{"formula": "CaMgSi", "sg": "F-43m", "xc": "TPSS", "cell volume per atom [Å³/atom]": 25.5, "expt.": "CaMgSi (Pnma): volume = 22.93 Å³/atom (296 K, diffraction)"}
{"formula": "Ba2SrRe2O8", "sg": "R-3m", "xc": "DFT (r2SCAN)", "remark": "not the ground state", "conduction-band effective mass [m0]": 1.39}
{"formula": "InSb", "sg": "Cmcm", "case": "+3.6% equibiaxial strain in (010)", "xc": "DFT (r2SCAN)", "lattice parameter along the a axis [angstrom]": 6.294, "cell length b [angstrom]": 6.045, "unit-cell parameter c [angstrom]": 19.08, "crystal density [g/cm³]": 6.493, "nearest-neighbor distance averaged over all atoms [angstrom]": 2.971, "longest center-to-vertex distance in the Sb coordination polyhedron [angstrom]": 4.317, "expt.": "unstrained InSb (cubic -43m, F-43m): density = 5770 kg/m³, or 5.77 g/cm³"}
{"formula": "YScPtPd", "sg": "F-43m", "xc": "DFT (PBEsol)", "C44 [GPa]": 27.93, "Voigt-Reuss-Hill Poisson ratio ν_VRH": 0.387, "polycrystalline P-wave velocity [km/s]": 4.133, "transverse elastic wave velocity in the polycrystal [km/s]": 1.775, "ΘD (elastic) [K]": 223.7}
{"formula": "BiSb3Se4Te2", "sg": "Cm", "xc": "DFT-LDA", "cell volume per atom [Å³/atom]": 27.9}
{"formula": "ZnV2O6", "sg": "Amm2", "case": "at 4 gigapascals", "xc": "DFT (PBEsol)", "remark": "without LO-TO splitting", "highest Γ-point phonon frequency [1/cm]": 1061, "expt.": "ZnV2O6 (C2/m) at ambient pressure: highest zone-centre phonon = 914 cm⁻¹ (powder, Raman)"}
{"formula": "VInPF6", "sg": "P3", "xc": "DFT (r2SCAN)", "remark": "without LO-TO splitting", "highest Γ-point phonon frequency [1/cm]": 752}
{"formula": "InAlB2Sb4", "sg": "Pmm2", "xc": "BLYP", "density of electronic states g(E) within roughly 0.4 eV on either side of the Fermi level [states/eV per atom]": 0.095}
{"formula": "Ca4Rh2NiPdZn2", "sg": "Cm", "xc": "DFT (PBEsol)", "cell volume per atom [Å³/atom]": 19.6}
{"formula": "TeO2", "sg": "Fdd2", "case": "-1% axial strain in the [010] direction", "xc": "hybrid DFT (HSE06)", "longest center-to-vertex distance in the O coordination polyhedron [angstrom]": 2.106, "mean ε_trans [%]": 0.412}
{"formula": "HgZnO2", "sg": "R3m", "xc": "AM05", "cell volume per atom [Å³/atom]": 14.4}
{"formula": "MgCd2Zn2Se5", "sg": "I-4m2", "case": "same cell size and shape as MgHg2Zn2Se5", "xc": "vdW-DF3-opt2", "computed smallest valence-to-conduction band gap at the same k-point [eV]": 0.816}
{"formula": "Mg3Te2S", "sg": "Cc", "xc": "DFT (PBEsol)", "computed E_gap [eV]": 2.22}
{"formula": "W2GeP", "sg": "P4mm", "xc": "PET-OMAD-S (machine-learned potential)", "B0 [GPa]": 219}
{"formula": "CsMg2Cd2As3", "sg": "Pmmm", "xc": "DFT (PBEsol)", "remark": "doubtful", "relative permittivity εr (electronic contribution, averaged over directions)": 10.74, "average lattice thermal conductivity at room temperature [W/m·K]": 1.401, "isotopically pure lattice thermal conductivity κ_pure at room temperature, averaged over x, y and z [W/m·K]": 1.411, "long-wavelength refractive index n∞ averaged over polarisation directions": 3.277}
{"formula": "RbNa4AuP2", "sg": "R-3m", "xc": "DFT (r2SCAN)", "conduction-band effective mass [m0]": 0.54}
{"formula": "ZrNbAl4", "sg": "F-43m", "xc": "PET-OMat-S (machine-learned potential)", "VRH shear modulus G [GPa]": 86.43, "Young's modulus E in the Hill approximation [GPa]": 209.0, "C11 [GPa]": 240.3, "C12 [GPa]": 59.44, "C44 [GPa]": 83.87, "Voigt-Reuss-Hill Poisson ratio ν_VRH": 0.209}
{"formula": "Hg2SiS4", "sg": "I-42m", "xc": "hybrid DFT (HSE06)", "ΘD (elastic) [K]": 198.5}
{"formula": "KTlI2", "sg": "R3m", "case": "+4.5% axial strain in the [11-20] direction", "xc": "hybrid DFT (HSE06)", "computed smallest valence-to-conduction band gap at the same k-point [eV]": 3.583, "E_strained − E_unstrained [meV/atom]": 2.894, "uniaxial stress (tension positive) [GPa]": 0.449}
{"formula": "wurtzite SiGe", "case": "-1.2% equibiaxial strain in (0001)", "xc": "mBJ", "computed smallest valence-to-conduction band gap at the same k-point [eV]": 1.362}
{"formula": "Ta2Au", "sg": "Fmmm", "xc": "DFT (r2SCAN)", "density of electronic states g(E) within roughly 0.4 eV on either side of the Fermi level [states/eV per atom]": 0.621}
{"formula": "ZnSn3", "sg": "I4/mmm", "xc": "hybrid DFT (HSE06)", "remark": "doubtful: it relaxed to a cell whose proportions differ from the given one's by over 8%", "cell volume per atom [Å³/atom]": 24.8}
{"formula": "delafossite YCuO2", "sg": "R-3m", "xc": "r2SCAN+D3(BJ)-ATM", "relative permittivity εr (electronic contribution, averaged over directions)": 4.647, "long-wavelength refractive index n∞ averaged over polarisation directions": 2.156, "signed birefringence (nε − nω)": -0.159}
{"formula": "Ag2HgSiS3Te", "sg": "Cm", "xc": "mBEEF", "reciprocal of the direction-averaged inverse hole effective mass [m0]": 0.895}